{"compound": "ordered TlTe₀.₅S₁.₅", "space_group": "Pnma, orthorhombic", "system": "Zn_Tl, site fraction 1/8", "lab value": "undoped TlTe0.5S1.5 (Pnma): smallest direct gap 1.61 eV (UV/Vis/NIR absorption)", "method": "hybrid DFT (HSE06)", "calculated largest Eg near the Fermi energy [eV]": 0.511, "calculated energy of the lowest unoccupied state relative to the highest occupied state [eV]": 0.000}
{"compound": "SrAuAg2", "space_group": "R3m", "method": "PET-OMat-S (machine-learned potential)", "remark": "without LO-TO splitting", "ω_max(Γ) [cm-1]": 147}
{"compound": "AgAsS", "space_group": "Pnma", "system": "Se substituting for As, 1 in 8", "method": "PET-OMat-S (machine-learned potential)", "energy of substitution [eV]": 0.57}
{"compound": "SnHgS₂", "space_group": "P3̄m1, trigonal", "method": "DFT (r2SCAN)", "mh* (harmonic average over directions) [m_0]": 0.528}